Crystal & Space group & experiment & Theory & Remark & Ratio of bulk modulus to shear modulus & Longitudinal sound velocity [km/s] & Sound velocity v$_T$ (shear mode) [km/s] & Mean sound speed [km/s] & Θ$_D$ [K] & κ$_L$,min [W/(m·K)] \\
\hline
orthorhombic ordered W$_{0.375}$Mo$_{0.625}$ & Pmm2 & - & r2SCAN & metallic, and in good metals electrons carry most of the heat & 2.08 & 5.92 & 3.20 & 3.57 & 424 & 1.1 \\
orthorhombic CaB$_2$S$_4$ & Cccm & - & r2SCAN & - & 1.54 & 6.33 & 3.73 & 4.13 & 469 & 1.1 \\
hexagonal NiHf$_2$AsP & P6$_3$/mmc & - & r2SCAN & metallic, and in good metals electrons carry most of the heat & 1.96 & 5.13 & 2.83 & 3.15 & 371 & 0.94 \\
NaCl-type TbP & - & - & r2SCAN & metallic, and in good metals electrons carry most of the heat & 1.40 & 5.11 & 3.09 & 3.41 & 357 & 0.77 \\
Ta6Mo5Co & Immm & - & r2SCAN & metallic, and in good metals electrons carry most of the heat & 2.34 & 5.14 & 2.68 & 3.00 & 352 & 0.91 \\
cubic MnCrWV & F$\bar{4}$3m & - & r2SCAN & metallic, and in good metals electrons carry most of the heat & 1.49 & 5.80 & 3.46 & 3.83 & 486 & 1.3 \\
hexagonal AuDyGe & P6$_3$mc & - & r2SCAN & metallic, and in good metals electrons carry most of the heat & 2.04 & 3.86 & 2.10 & 2.34 & 254 & 0.59 \\
Ba4FeRuO8 & Cmmm & - & r²SCAN+U & - & 2.09 & 5.25 & 2.84 & 3.17 & 378 & 0.98 \\
cubic FeCrNb$_2$ & Fm$\bar{3}$m & - & r2SCAN & metallic, and in good metals electrons carry most of the heat & 2.41 & 6.04 & 3.12 & 3.50 & 427 & 1.2 \\
monoclinic In$_3$Pt$_2$Sc$_2$Ge & Cm & - & r2SCAN & metallic, and in good metals electrons carry most of the heat & 2.54 & 4.25 & 2.16 & 2.42 & 267 & 0.65 \\
orthorhombic Zr$_2$YLaO$_7$ & Imma & - & r2SCAN & - & 1.87 & 7.19 & 4.02 & 4.47 & 556 & 1.5 \\
trigonal Ti$_2$NiAg$_2$S$_6$ & P$\bar{3}$1m & - & r2SCAN & - & 3.69 & 4.52 & 2.02 & 2.28 & 256 & 0.68 \\
Mn(SO4)F & P-1 & - & r²SCAN+U & - & 1.74 & 5.28 & 3.02 & 3.35 & 433 & 1.2 \\
cubic ZnAgScLa & F$\bar{4}$3m & - & r2SCAN & metallic, and in good metals electrons carry most of the heat & 3.27 & 3.80 & 1.77 & 1.99 & 207 & 0.50 \\
monoclinic Sn$_2$Ru$_2$La$_2$N & C2/m & - & r2SCAN & metallic, and in good metals electrons carry most of the heat & 2.21 & 4.27 & 2.27 & 2.54 & 270 & 0.63 \\
cubic ZnPtVTi & F$\bar{4}$3m & - & r2SCAN & metallic, and in good metals electrons carry most of the heat & 1.88 & 5.40 & 3.01 & 3.36 & 408 & 1.1 \\
orthorhombic Fe$_2$YCP & Cmcm & - & r2SCAN & metallic, and in good metals electrons carry most of the heat & 1.44 & 6.55 & 3.93 & 4.35 & 546 & 1.4 \\
orthorhombic Rh$_3$Fe$_5$ & Cmmm & - & r2SCAN & metallic, and in good metals electrons carry most of the heat & 1.99 & 6.12 & 3.36 & 3.74 & 473 & 1.3 \\
tetragonal AgPdBaSb$_2$ & P4/nmm & - & r²SCAN+rVV10 & metallic, and in good metals electrons carry most of the heat & 2.39 & 3.77 & 1.95 & 2.19 & 222 & 0.50 \\
monoclinic Cu$_3$TlS$_2$ & C2/m & - & r2SCAN & - & 2.89 & 3.23 & 1.57 & 1.76 & 201 & 0.52 \\
hexagonal Rh$_3$RuLa$_2$ & P6$_3$/mmc & - & r2SCAN & metallic, and in good metals electrons carry most of the heat & 3.44 & 4.45 & 2.04 & 2.30 & 257 & 0.67 \\
UN & R-3m & UN (Fm-3m): longitudinal speed of sound 4.8 km/s (corrected to zero porosity, by ultrasonic pulse-echo, on a polycrystal), transverse speed of sound 2.75 km/s (polycrystal, ultrasonic pulse-echo), Debye temperature 232 K & r2SCAN & metallic, and in good metals electrons carry most of the heat & 2.06 & 4.69 & 2.55 & 2.84 & 345 & 0.90 \\
Ta6Mo5Ir & Immm & - & r2SCAN & metallic, and in good metals electrons carry most of the heat & 2.27 & 5.20 & 2.74 & 3.06 & 358 & 0.92 \\
trigonal ScNiAgF$_6$ & P$\bar{3}$1c & - & r²SCAN+U & - & 3.32 & 4.18 & 1.94 & 2.18 & 268 & 0.76 \\
orthorhombic NiFe$_5$ & Cmmm & - & r2SCAN & metallic, and in good metals electrons carry most of the heat & 2.38 & 5.99 & 3.11 & 3.48 & 457 & 1.3 \\
ScTaNi2Sn2 & R3m & - & r2SCAN & - & 1.63 & 5.22 & 3.03 & 3.36 & 381 & 0.91 \\
AgMnCr4S8 & F-43m & - & r2SCAN & metallic, and in good metals electrons carry most of the heat & 3.35 & 5.57 & 2.57 & 2.90 & 326 & 0.85 \\
tetragonal Ga$_4$Zn$_3$La & P4/mmm & - & r2SCAN & metallic, and in good metals electrons carry most of the heat & 1.67 & 4.50 & 2.60 & 2.88 & 323 & 0.76 \\
monoclinic Ba$_2$BSe$_4$ & P2$_1$/m & - & r²SCAN+rVV10 & metallic, and in good metals electrons carry most of the heat & 1.68 & 3.25 & 1.87 & 2.08 & 205 & 0.43 \\
trigonal VNiTe & P$\bar{3}$m1 & - & r²SCAN+rVV10 & - & 1.95 & 3.41 & 1.88 & 2.10 & 236 & 0.57 \\
BaAu2SiTe4 & I222 & - & r²SCAN+rVV10 & - & 2.91 & 2.46 & 1.19 & 1.34 & 125 & 0.27 \\
CuBSeS & I212121 & - & r2SCAN & - & 1.82 & 6.13 & 3.45 & 3.84 & 460 & 1.2 \\